{"compound": "cubic Li₃PO₄", "space_group": "P4̄3m, no. 215", "method": "vdW-DF2", "volume [Å^3/atom]": 10.1, "observed": "Li3PO4 (Pnma): volume 9.93 Å³/atom (diffraction)"}
{"compound": "HfTaGe", "space_group": "P4/nmm", "system": "at 7.5 GPa", "method": "r2SCAN meta-GGA", "volume [Å^3/atom]": 17.5}
{"compound": "monoclinic FeAuSb₄", "space_group": "P2/m, no. 10", "system": "-1.5% biaxial strain in the (001) plane", "method": "r2SCAN meta-GGA", "average DOS within approximately ±0.2 eV of the Fermi level [states/eV per atom]": 0.398, "strain energy E_s [meV per atom]": 6.425, "direction-averaged in-plane stress σ_ip (positive for tension) [GPa]": -3.099}
{"compound": "tetragonal MgZnS₂", "space_group": "P4̄m2, no. 115", "system": "+1.5% biaxial strain in the (001) plane, other dimensions held", "method": "vdW-DF3-opt2", "remark": "without LO-TO splitting", "highest phonon wavenumber at q = 0 (without LO–TO splitting) [cm^-1]": 335}
{"compound": "rhombohedral TaNb₂W₄Cr", "space_group": "R3̄m, no. 166", "method": "DFT-LDA", "remark": "doubtful: it includes the strain energy of another functional's geometry", "formation energy per atom [eV atom⁻¹]": 0.01}
{"compound": "orthorhombic CuHg₂AlTe₄", "space_group": "Pmn2₁, no. 31", "system": "-2% uniaxial strain along [100]", "method": "HSE06 hybrid DFT", "absorption edge at α = 10 μm⁻¹ [eV]": 2.244, "spectral reflectance at 589 nm [%]": 31.83, "index of refraction at 589 nm": 3.553, "Im(ñ) at 589 nm": 0.341, "index of refraction at 193 nm": 1.832, "Im(ñ) at 193 nm": 2.302}
{"compound": "MgBe3Te4", "space_group": "P-43m", "method": "r2SCAN meta-GGA", "directional harmonic mean hole mass ⟨1/m_h*⟩⁻¹ [m₀]": 0.352, "Hill-averaged shear modulus G_H [GPa]": 28.73, "polycrystalline Young's modulus (Hill) [GPa]": 73.01, "elastic stiffness constant C11 [GPa]": 81.40, "elastic stiffness constant C12 [GPa]": 38.83}
{"compound": "PbSn2Se2Te", "space_group": "P3m1", "method": "SCAN+rVV10", "volume [Å^3/atom]": 29.6}
{"compound": "CsRbP2O5", "space_group": "P1", "method": "r2SCAN meta-GGA", "remark": "doubtful", "electron effective mass m* [m₀]": 3.34}
{"compound": "hexagonal TiV₃C₂N₂", "space_group": "P6̄m2, no. 187", "method": "PET-OMat-S (machine-learned potential)", "bulk modulus [GPa]": 294}
{"compound": "C2H8CdI2N4S2", "space_group": "P21/c", "method": "rVV10", "directional harmonic mean hole mass ⟨1/m_h*⟩⁻¹ [m₀]": 1.264}
{"compound": "Ir2CoNiAl4", "space_group": "P4mm", "method": "HSE06 hybrid DFT", "total magnetic moment per atom [Bohr magnetons per atom]": 0.17}